Computed values

## RuCo (P3m1), substitutional Ni impurity at the Ru site (Ni(Ru)) (site 2 of 4), Ni doping level: 6.25%
PBEsol results
lattice constant a: 2.604 Å
lattice constant c: 16.13 Å
mean distance from the doped site to its 12 nearest neighbours: 2.578 Å
change in volume per atom: -0.794 %

## white tin (Sn), (1 0 0) facet, film thickness 14.8 Å
LDA results
work function: 4.42 eV
lab value: work function 4.4 eV ((100) face)

## rutile VO2 (P4_2/mnm)
PBEsol results
volume: 9.6 Å³/atom
lab value: volume 9.77 Å³/atom (diffraction)

## SnO, neutral Sn vacancy (V(Sn)) in a sheet, 36-atom supercell
HSE06+D3(BJ) results
theoretical widest gap near the Fermi level: 3.635 eV
theoretical gap between filled and empty levels: 0.000 eV

## beta-Y2Si2O7 (C2/m), substitutional Al impurity at the Si site (Al(Si)), 1 in every 6 substituted
vdW-DF-C09 results
remark: doubtful: it includes the strain energy of another functional's geometry
substitution energy: 2.41 eV

## GeBi2Te4, substitutional S impurity at the Te site (S(Te)) (next to 3 Bi) in a sheet, 1 in every 16 substituted
r2SCAN results
remark: doubtful
electron affinity: 4.40 eV

## Si4Ge3C (P-43m), substitutional Mg impurity at the Si site (Mg(Si)), 1 in every 16 substituted
PBE results
substitution energy: 0.15 eV

## Li3Ag (Fm-3m)
PBE+D3(BJ) results
density of states within about 0.4 eV of the Fermi level: 0.366 states/eV per atom

## KAlF4 (1 0 0) surface (I-4m2), film thickness 18.3 Å
PW91 results
theoretical band gap: 6.10 eV

## ordered ZnSe0.5Te0.5 (R3m), neutral antisite Te on the Se sublattice (Te(Se)), 28-atom supercell, referenced to the pure elements
SCAN results
remark: doubtful: it includes the strain energy of another functional's geometry
formation energy: 0.52 eV

## ZrTiN2I2 (Pmm2), sheet, 2 layers
PBE+D3(BJ) results
remark: doubtful
electron affinity: 4.96 eV

## zincite (ZnO), (10-10) facet, film thickness 5.7 Å
rigid-ion Morse (force field) results
surface energy: 1.21 J/m2